crystal  space group  case  functional  remark  result  measured
BiSbTe3  R3m  -  PBE+D3(BJ)  -  lattice constant a 4.329 Å; lattice constant c 30.10 Å; density 7.278 g/cm³; mean distance to the nearest neighbour 3.062 Å  -
rhombohedral MnP₂FeO₆  R3  -  DFT-PBE  -  lattice constant a 5.624 Å; lattice constant c 17.16 Å; density 2.847 g/cm³; mean distance to the nearest neighbour 1.659 Å; shortest distance from Mn to its first shell of neighbours 2.026 Å; longest distance from Mn to its first shell of neighbours 2.026 Å  -
orthorhombic SrCaRu₂O₆  Imm2  -  DFT-r2SCAN  -  lattice constant a 5.497 Å; lattice constant b 7.739 Å; lattice constant c 5.575 Å; density 5.963 g/cm³; mean distance to the nearest neighbour 2.064 Å; shortest distance from Ru to its first shell of neighbours 1.975 Å  -
orthorhombic caustic soda  -  started as Cmcm  DFT-PBE  -  lattice constant a 3.435 Å; lattice constant c 3.420 Å; density 1.957 g/cm³; mean distance to the nearest neighbour 1.425 Å; shortest distance from Na to another atom 2.332 Å  a = 3.404 Å (alpha, orthorhombic, 300 K, Cmcm setting, synchrotron powder X-ray diffraction, on the paper's own axes), density 2.03 g/cm³
trigonal Mo₄S₇Se  P3m1  -  PBE+D3(BJ)  -  lattice constant a 3.163 Å; lattice constant c 24.29 Å; density 5.421 g/cm³; mean distance to the nearest neighbour 2.410 Å; shortest distance from Mo to its first shell of neighbours 2.394 Å; longest distance from Mo to its first shell of neighbours 2.514 Å  -
hexagonal La₄MgOS₆  P6₃mc  +2% uniaxial strain along [0001]  DFT-PBE  -  lattice constant a 9.505 Å; lattice constant c 6.978 Å; density 4.795 g/cm³; mean distance to the nearest neighbour 2.565 Å; shortest distance from S to its first shell of neighbours 2.572 Å; longest distance from S to its first shell of neighbours 3.027 Å  -
Cs3BrI2  I4/mmm  -0.75% biaxial strain in the (001) plane  DFT-PBEsol  -  lattice constant a 5.279 Å; lattice constant c 22.50 Å; density 3.880 g/cm³; mean distance to the nearest neighbour 3.682 Å; shortest distance from Br to its first shell of neighbours 3.629 Å; longest distance from Br to its first shell of neighbours 3.733 Å  -
rhombohedral ZrSn₃S₈  R-3m  -0.8% uniaxial strain along [0001]  DFT-PBE  -  lattice constant a 7.481 Å; lattice constant c 18.10 Å; density 3.996 g/cm³; mean distance to the nearest neighbour 2.598 Å; shortest distance from S to its first shell of neighbours 2.596 Å; longest distance from S to its first shell of neighbours 2.605 Å  -
rhombohedral HgSnN₂  R3m  +1.2% uniaxial strain along [11-20]  DFT-PBEsol  -  lattice constant a 3.562 Å; lattice constant c 17.62 Å; density 8.853 g/cm³; mean distance to the nearest neighbour 2.106 Å; shortest distance from N to its first shell of neighbours 2.023 Å; longest distance from N to its first shell of neighbours 2.372 Å  -
monoclinic GeSiS₂Se₂  C2  C2 order with 67% unlike pairs  DFT-r2SCAN  -  lattice constant a 8.148 Å; lattice constant b 9.108 Å; lattice constant c 5.669 Å; density 3.533 g/cm³; mean distance to the nearest neighbour 2.201 Å  -
hexagonal SrIn₂  P6₃/mmc  +1% uniaxial strain along [1-100]  DFT-PBE  -  lattice constant a 5.133 Å; lattice constant c 8.129 Å; density 5.718 g/cm³; mean distance to the nearest neighbour 3.154 Å; shortest distance from In to its first shell of neighbours 3.038 Å; longest distance from In to its first shell of neighbours 3.836 Å  -
tetragonal Nb₂W₂Mo  I4/mmm  +1.5% biaxial strain in the (001) plane  DFT (LDA)  -  lattice constant a 3.217 Å; lattice constant c 15.76 Å; density 13.23 g/cm³; mean distance to the nearest neighbour 2.746 Å; shortest distance from Mo to its first shell of neighbours 2.759 Å; longest distance from Mo to its first shell of neighbours 2.759 Å  -
orthorhombic Pb₃ZrTi₂O₉  Cmmm  -  DFT-r2SCAN  -  lattice constant a 5.678 Å; lattice constant b 17.01 Å; lattice constant c 4.032 Å; density 8.123 g/cm³; mean distance to the nearest neighbour 2.090 Å  -
trigonal CdZnSeTe  P3m1  +1.6% uniaxial strain along [11-20]  DFT-PBEsol  -  lattice constant a 4.287 Å; lattice constant c 7.017 Å; density 5.651 g/cm³; mean distance to the nearest neighbour 2.541 Å; shortest distance from Cd to its first shell of neighbours 2.641 Å; longest distance from Cd to its first shell of neighbours 2.806 Å  -
hexagonal Lu₅Ni₁₉B₆  P6/mmm  -  DFT-PBE  -  lattice constant a 4.912 Å; lattice constant c 16.96 Å  a = 4.943, c = 17.161 Å (diffraction)
tetragonal SrSnTi₂O₆  P4/mmm  -  DFT-PBEsol  -  lattice constant a 3.901 Å; lattice constant c 7.808 Å; density 5.563 g/cm³; mean distance to the nearest neighbour 2.110 Å; shortest distance from Sr to its first shell of neighbours 2.743 Å; longest distance from Sr to its first shell of neighbours 2.758 Å  -
clinopyroxene magnesium metagermanate  -  at 6 GPa  DFT-PBE  -  lattice constant a 9.586 Å; lattice constant b 8.902 Å; lattice constant c 5.171 Å; density 4.435 g/cm³; mean distance to the nearest neighbour 1.816 Å; shortest distance from Mg to its first shell of neighbours 2.022 Å  MgGeO3 (C2/c): a = 9.604, b = 8.937, c = 5.16 Å (298 K, X-ray powder diffraction, on the paper's own axes); MgGeO3 (ilmenite, R-3) at ambient pressure: density 4.97 g/cm³
GaAlSb2  Cm  Cm order with 56% unlike pairs  DFT-r2SCAN  -  lattice constant a 14.44 Å; lattice constant b 4.361 Å; lattice constant c 12.31 Å; density 4.834 g/cm³; mean distance to the nearest neighbour 2.663 Å; β of the conventional cell 115.2 °  -
cubic Sn₄Ge₃C  P-43m  at 1.5 GPa  DFT-PBE  -  lattice constant a 5.883 Å; density 5.746 g/cm³; mean distance to the nearest neighbour 2.430 Å; shortest distance from Ge to its first shell of neighbours 2.639 Å; longest distance from Ge to its first shell of neighbours 2.639 Å; change in volume -2.534 %  -
BaSrTi2O6  Fm-3m  -  DFT-PBEsol  -  lattice constant a 7.865 Å; density 5.690 g/cm³; mean distance to the nearest neighbour 2.129 Å; shortest distance from Ba to its first shell of neighbours 2.781 Å; longest distance from Ba to its first shell of neighbours 2.781 Å  -
trigonal Mg₆S₄TeSe  P3  -3.6% biaxial strain in the (0001) plane  DFT-PBEsol  -  lattice constant a 6.919 Å; lattice constant c 6.865 Å; density 2.804 g/cm³; mean distance to the nearest neighbour 2.453 Å; shortest distance from Te to its first shell of neighbours 2.704 Å; longest distance from Te to its first shell of neighbours 2.775 Å  -
rhombohedral BePdF₆  R-3  -1.2% biaxial strain in the (0001) plane  DFT-PBE  -  lattice constant a 4.757 Å; lattice constant c 12.82 Å; density 4.548 g/cm³; mean distance to the nearest neighbour 1.789 Å; shortest distance from Be to its first shell of neighbours 1.766 Å; longest distance from Be to its first shell of neighbours 1.766 Å  -
tetragonal Na₂TaNbO₆  P4/mmm  -1.5% biaxial strain in the (001) plane  DFT-PBEsol  -  lattice constant a 3.885 Å; lattice constant c 7.927 Å; density 5.771 g/cm³; mean distance to the nearest neighbour 2.110 Å; shortest distance from Na to its first shell of neighbours 2.747 Å; longest distance from Na to its first shell of neighbours 2.791 Å  -
tetragonal CaMnSe₃  I4/m  -0.75% biaxial strain in the (110) plane  DFT-PBE  not the ground state  lattice constant a 6.306 Å; lattice constant c 11.15 Å; density 4.974 g/cm³; strain normal to the (110) plane 0.423 %  -
monoclinic Zn₂GeSiN₄  Pc  -  DFT-PBEsol  -  lattice constant a 5.109 Å; lattice constant b 6.331 Å; lattice constant c 5.338 Å; density 5.530 g/cm³; mean distance to the nearest neighbour 1.845 Å; β of the conventional cell 90.02 °  -
tetragonal HfZr₃O₈  I-42m  -0.75% biaxial strain in the (110) plane  DFT-PBEsol  -  lattice constant a 5.059 Å; lattice constant c 10.27 Å; density 7.329 g/cm³; mean distance to the nearest neighbour 2.069 Å; shortest distance from Zr to its first shell of neighbours 2.067 Å; longest distance from Zr to its first shell of neighbours 2.083 Å  -
orthorhombic RuTaO₄  Cmmm  at 5 GPa  DFT-PBE  -  lattice constant a 6.529 Å; lattice constant b 6.628 Å; lattice constant c 3.118 Å; density 8.517 g/cm³; mean distance to the nearest neighbour 2.001 Å; mean distance from the Ta site to its 6 nearest neighbours 2.006 Å  -
SnSi2Ge3  Imm2  -1.2% biaxial strain in the (001) plane  DFT-PBEsol  -  lattice constant a 3.994 Å; lattice constant b 11.97 Å; lattice constant c 5.779 Å; density 4.722 g/cm³; mean distance to the nearest neighbour 2.418 Å; shortest distance from Sn to its first shell of neighbours 2.586 Å  -
B20 nickel monosilicide  -  -  DFT-PBE  -  lattice constant a 4.519 Å; density 6.245 g/cm³; mean distance to the nearest neighbour 2.366 Å  NiSi (orthorhombic, Pnma): density 5.92 g/cm³ (theoretical density)
2H-TaS2  P63/mmc  at 1.5 GPa  PBE+D3(BJ)  -  lattice constant a 3.286 Å; lattice constant c 11.81 Å; density 7.369 g/cm³; mean distance to the nearest neighbour 2.461 Å; shortest distance from Ta to its first shell of neighbours 2.461 Å; longest distance from Ta to its first shell of neighbours 2.461 Å  TaS2 (P63/mmc) at ambient pressure: a = 3.314, c = 12.097 Å (diffraction); TaS2 (hexagonal, P63/mmc) at ambient pressure: density 6.86 g/cm³
orthorhombic Er₃Cr₄Ge₄  Immm  -  DFT-PBE  -  lattice constant a 4.284 Å; lattice constant b 6.855 Å; lattice constant c 13.77 Å  -
tetragonal CaGd₄Pd₂Zn  I4/mcm  -  PBE+U  -  lattice constant a 7.803 Å; lattice constant c 13.79 Å  -